Simulation summary

Task: estimate the DFT-HSE06 result for MgZnHg2SeTe3 (space group Pmm2).
Answer: volume 31.5 Å³/atom

Task: estimate the PBEsol+D3(BJ) result for H4SnNI3 (space group R3, No. 146).
Answer: volume 23.9 Å³/atom

Q: What does DFT-r2SCAN give for Sn2MgSrO6 (space group R3, No. 146)?
A: The volume is 12.7 Å³/atom.

Task: estimate the MACE-MPA-0 (machine-learned potential) result for Cu3Au-type Cu3Pt.
Answer: volume 13.0 Å³/atom

Q: What does DFT-r2SCAN give for CaSr5 (space group P4/mmm, No. 123)?
A: The volume is 53.6 Å³/atom.

Q: What does DFT-PBEsol give for TiCs2ClBr5 (space group I4mm, No. 107)?
A: The volume is 32.8 Å³/atom.

Q: What does DFT-r2SCAN give for Cd2TlCsSb2 (space group P-3m1, No. 164) (remark: doubtful: it relaxed to a cell whose proportions differ from the given one's by over 8%)?
A: The volume is 35.9 Å³/atom.

Q: What does WC give for Sr2SiO4 (space group I4/mmm, No. 139)?
A: The volume is 12.0 Å³/atom.

Task: estimate the DFT (LDA) result for Rh3Cr (space group Pm-3m, No. 221) (spins tetrahedral) (remark: doubtful).
Answer: volume 12.7 Å³/atom

Q: What does SevenNet-0 (machine-learned potential) give for Ni5V (space group Cmmm, No. 65) (-1.5% uniaxial strain along [001])?
A: The volume is 10.9 Å³/atom.

Q: What does DFT-r2SCAN give for Si3Ge4 (space group C2/m, No. 12) (at 1 GPa)?
A: The volume is 21.3 Å³/atom.

Task: estimate the DFT-PBEsol result for delafossite CuLaO2 (-1.6% biaxial strain in the (10-10) plane).
Answer: volume 17.4 Å³/atom
Measurements on unstrained CuLaO2 (R-3m) find a volume of 18.10 Å³/atom (diffraction).

Q: What does MACE-MPA-0 (machine-learned potential) give for Tl3AgAu2Ca3 (space group P-62m, No. 189) (+1.5% biaxial strain in the (0001) plane)?
A: The volume is 25.7 Å³/atom.

Q: What does vdW-DF-C09 give for Ta2HfBaO8 (space group P-3m1, No. 164)?
A: The volume is 17.9 Å³/atom.

Task: estimate the DFT-PBEsol result for Nb6Ti7Li2O30 (space group P3, No. 143) (-4.5% uniaxial strain along [1-100]) (remark: doubtful: the cell isn't fully relaxed).
Answer: volume 11.5 Å³/atom

Task: estimate the rev-vdW-DF2 result for Ga4Al4Te3SeS4 (space group P3m1) (-3% uniaxial strain along [11-20]).
Answer: volume 25.2 Å³/atom

Task: estimate the PET-OMAD-S (machine-learned potential) result for V2B (space group I4/mcm, No. 140).
Answer: volume 10.3 Å³/atom

Task: estimate the HSE06+D3(BJ) result for C6H18B3Cl6N3Ge3 (space group R3c, No. 161).
Answer: volume 13.1 Å³/atom

Q: What does DFT-HSE06 give for SrCF (space group C2/m, No. 12) (-1.5% biaxial strain in the (001) plane)?
A: The volume is 17.6 Å³/atom.

Task: estimate the DFT-PBEsol result for Al2ZnW (space group I-4m2, No. 119).
Answer: volume 14.4 Å³/atom

Q: What does PET-MAD-S 1.6 (machine-learned potential) give for Ga2Pd4Mg3 (space group P-3m1, No. 164)?
A: The volume is 15.4 Å³/atom.

Q: What does DFT-HSE06 give for AlCuZr (space group Imma, No. 74)?
A: The volume is 16.4 Å³/atom.

Q: What does DFT-PBEsol give for SnSi6C2Ge5 (space group R3m)?
A: The volume is 18.8 Å³/atom.

Task: estimate the DFT-PBEsol result for Zr3GeO8 (space group I-42m, No. 121) (at 4.5 GPa).
Answer: volume 10.7 Å³/atom
As measured, Zr3GeO8 (I-42m) at ambient pressure has a volume of 10.91 Å³/atom (diffraction).

Task: estimate the GAM result for PdSe2 (space group Pa-3, No. 205) (at 15 GPa).
Answer: volume 18.8 Å³/atom
Measurements on PdSe2 (Pbca) at ambient pressure find a volume of 21.20 Å³/atom (diffraction).

Q: What does SevenNet-0+D3(BJ) (machine-learned potential) give for MoW2Se4Te2 (space group P3m1, No. 156) (-0.75% biaxial strain in the (0001) plane)?
A: The volume is 21.7 Å³/atom.

Q: What does DFT-r2SCAN give for ZnHgCd4Te6 (space group P3m1, No. 156) (+1% uniaxial strain along [0001])?
A: The volume is 34.4 Å³/atom.

Task: estimate the MACE-MPA-0 (machine-learned potential) result for Zn5Hg3S6Te2 (space group P3m1, No. 156) (+1% uniaxial strain along [0001]).
Answer: volume 25.1 Å³/atom

Q: What does DFT (LDA) give for Mn4CoPtNi4 (space group P4/m) (remark: not the ground state; doubtful)?
A: The volume is 10.8 Å³/atom.

Q: What does DFT-PBEsol give for SrSiF6 (space group R-3)?
A: The volume is 17.1 Å³/atom.

Q: What does MACE-MPA-0 (machine-learned potential) give for Cs6O2ClBr (space group Cmmm, No. 65)?
A: The volume is 38.3 Å³/atom.

Task: estimate the DFT-PBEsol result for Rb2VSeCl5 (space group I4mm).
Answer: volume 26.4 Å³/atom